Simulation summary

Pb3SnS4 [No. 123] | PBE | lattice constant a: 4.218 Å | lattice constant c: 11.97 Å | density: 6.770 g/cm³ | mean distance to the nearest neighbour: 2.964 Å | mean distance from S to its 6 nearest neighbours: 2.986 Å
Ti2CN [No. 123], P on the C site (PC), site fraction 1/8 | PBEsol | lattice constant a: 3.036 Å | lattice constant c: 4.296 Å | mean distance from the doped site to its 6 nearest neighbours: 2.278 Å | change in volume per atom: 3.318 %
CdHg3Zn2Te6 [No. 1], neutral interstitial Hg (Hg_i), 24-atom supercell, elemental reference states | PBEsol+D3 (remark: doubtful: it includes the strain energy of another functional's geometry) | formation energy: 0.92 eV
Al2PAs(11-20) [No. 160], 6.0 Å thick | LDA | ionization potential: 5.51 eV
ZnTe(110), 10.9 Å thick | PBE | electron affinity: 3.59 eV [expt.: ZnTe (F-43m): electron affinity = 3.53 eV]
Ti2GaSeS2 [C2], (100) surface, 3.5 Å film | PBEsol | surface energy: 0.75 J/m²
Hf2ZrS6 [No. 12], two-dimensional structure, 1 monolayer | r2SCAN | electron affinity: 5.20 eV
alpha-Ga2O3 [R-3c], (0001) surface, 6.7 Å film | revPBE (remark: doubtful: it includes the strain energy of another functional's geometry) | surface energy: 1.10 J/m²
Y2TeO6 [R-3], (10-11) surface, 9.8 Å film | PBEsol | computed band gap: 2.88 eV
Ta3NbO10 [Amm2], neutral Ta vacancy (site 1 of 3), 28-atom cell | HSEsol (remark: doubtful) | computed widest gap near the Fermi level: 0.539 eV
Ta2VC3 [Immm], (010) surface, 8.7 Å film | PBEsol (remark: doubtful) | density of states within about 0.2 eV of the Fermi level: 0.382 states/eV per atom
V3CrTe6 [No. 148] | PET-OMat-S (machine-learned potential) | formation energy: -0.30 eV per atom
Al2B2PN3 [No. 42] | r2SCAN+D3(BJ) (remark: doubtful: the cell and its end members may not have kept one structure) | energy of mixing from AlBN2 and AlBP2 in the P-4m2 structure: 293.8 meV/atom
HfZr2CN2 [No. 156], O on the N site (ON) (next to 3 Hf and 3 Zr), site fraction 1/8 | SCAN (remark: doubtful: it includes the strain energy of another functional's geometry) | substitution energy: -1.54 eV
Co4Pd3 [C2/m], (100) surface, 10.4 Å film | PBEsol | surface energy: 2.28 J/m²
TiNbCN [No. 123] | PBE | density of states within about 0.4 eV of the Fermi level: 0.395 states/eV per atom